GFN1-xTB (tight binding) run on NaCl-type indium monophosphide finished: Hill shear modulus = 53.08 GPa, Young's modulus (Voigt–Reuss–Hill average) = 135.5 GPa, C11 = 270.1 GPa, C12 = 16.27 GPa, C44 = 26.89 GPa [observed: InP (F-43m): shear modulus = 33 GPa, Young's modulus = 89 GPa]
PBE run on fluorite-type PtGa2 [Fm-3m] finished: volume = 18.1 A^3/atom [observed: volume = 17.21 Å³/atom (diffraction)]
r2SCAN run on Ba3ZrTi2O9 [P4mm] finished: calculated bandgap = 2.22 eV
PBE+D3(BJ) run on CuSe (cupric selenide) [P4/nmm], uniaxial strain ε = -1.5% along [100] finished: lowest optical phonon frequency at Γ (imaginary shown as negative) = 113.7 cm-1